First-principles data

PET-OMAD-S+D3(BJ) (machine-learned potential) run on C₅₄H₅₈Ge₂ (space group No. 2) (remark: without LO-TO splitting) finished: maximum zone-center phonon frequency (no LO-TO splitting) = 3125 1/cm
MACE-MPA-0 (machine-learned potential) run on Fe1 In5 Yb1 (space group No. 123) (remark: not the ground state; without LO-TO splitting) finished: maximum zone-center phonon frequency (no LO-TO splitting) = 165 1/cm
SevenNet-l3i5 (machine-learned potential) run on Cl1 Er1 La2 O4 (space group No. 123) (remark: not the ground state; without LO-TO splitting) finished: maximum zone-center phonon frequency (no LO-TO splitting) = 545 1/cm
SOGGA11 run on Al2 N1 P1 (space group No. 31) (remark: without LO-TO splitting) finished: maximum zone-center phonon frequency (no LO-TO splitting) = 624 1/cm
SevenNet-0 (machine-learned potential) run on H6 Na1 Pr1 Ru1 (space group No. 216) (remark: without LO-TO splitting) finished: maximum zone-center phonon frequency (no LO-TO splitting) = 1829 1/cm
PET-OMat-S (machine-learned potential) run on LuPd5Al4 (space group P4/mmm) (remark: without LO-TO splitting) finished: maximum zone-center phonon frequency (no LO-TO splitting) = 307 1/cm
HSE06 hybrid DFT run on WRh3 (space group Pm-3m) (remark: without LO-TO splitting) finished: maximum zone-center phonon frequency (no LO-TO splitting) = 226 1/cm
r2SCAN+D3(BJ) run on C₆H₃Cl₂NO₂ (space group No. 11), at 6 GPa (remark: without LO-TO splitting) finished: maximum zone-center phonon frequency (no LO-TO splitting) = 3283 1/cm
MACE-MPA-0 (machine-learned potential) run on Sc2 Se3 Sn3 Te3 (space group No. 12) (remark: without LO-TO splitting) finished: maximum zone-center phonon frequency (no LO-TO splitting) = 173 1/cm
HSE06 hybrid DFT run on Co1 Ru2 Sb1 (space group No. 225) (remark: without LO-TO splitting) finished: maximum zone-center phonon frequency (no LO-TO splitting) = 228 1/cm
PET-OMAD-S (machine-learned potential) run on BeMg6Te7 (space group R3) (remark: without LO-TO splitting) finished: maximum zone-center phonon frequency (no LO-TO splitting) = 412 1/cm
MACE-MPA-0 (machine-learned potential) run on InGa4PSb4 (space group I-4) (remark: without LO-TO splitting) finished: maximum zone-center phonon frequency (no LO-TO splitting) = 322 1/cm
PET-OMat-S (machine-learned potential) run on Cr1 Pt3 (space group No. 59) (remark: not the ground state; without LO-TO splitting) finished: maximum zone-center phonon frequency (no LO-TO splitting) = 261 1/cm
EAM (force field) run on Ag1 Mg2 Ni1 (space group No. 225) (remark: without LO-TO splitting) finished: maximum zone-center phonon frequency (no LO-TO splitting) = 263 1/cm
PET-OMAD-S (machine-learned potential) run on C1 Ge3 Si2 (space group No. 156) (remark: without LO-TO splitting) finished: maximum zone-center phonon frequency (no LO-TO splitting) = 712 1/cm
MACE-MPA-0 (machine-learned potential) run on Pd2 Pt1 Zn6 (space group No. 12) (remark: without LO-TO splitting) finished: maximum zone-center phonon frequency (no LO-TO splitting) = 179 1/cm
PET-MAD-S 1.6 (machine-learned potential) run on Mg2Si (space group Fm-3m), +1.6% uniaxial strain along [111] (remark: without LO-TO splitting) finished: maximum zone-center phonon frequency (no LO-TO splitting) = 285 1/cm; vs measured: unstrained Mg2Si (Fm-3m): highest zone-centre phonon = 267 cm⁻¹ (at 300 K)
SevenNet-0 (machine-learned potential) run on Co2 Y1 Zn1 (space group No. 51) (remark: without LO-TO splitting) finished: maximum zone-center phonon frequency (no LO-TO splitting) = 250 1/cm
SevenNet-0 (machine-learned potential) run on Ce2 Ir3 Pd1 Si4 (space group No. 115) (remark: without LO-TO splitting) finished: maximum zone-center phonon frequency (no LO-TO splitting) = 379 1/cm
EAM (force field) run on Ta2 Ti1 W6 (space group No. 162) (remark: without LO-TO splitting) finished: maximum zone-center phonon frequency (no LO-TO splitting) = 280 1/cm
r2SCAN+rVV10 run on Cd1 Ge1 I4 (space group No. 12) (remark: without LO-TO splitting) finished: maximum zone-center phonon frequency (no LO-TO splitting) = 161 1/cm
MACE-MPA-0 (machine-learned potential) run on copper(II) aluminate (space group No. 111) (remark: without LO-TO splitting) finished: maximum zone-center phonon frequency (no LO-TO splitting) = 707 1/cm
r2SCAN meta-GGA run on Al1 Cu3 Ti2 (space group No. 65) (remark: without LO-TO splitting) finished: maximum zone-center phonon frequency (no LO-TO splitting) = 326 1/cm
GGA-PBEsol run on Co3Al3Si (space group R-3m) (remark: without LO-TO splitting) finished: maximum zone-center phonon frequency (no LO-TO splitting) = 446 1/cm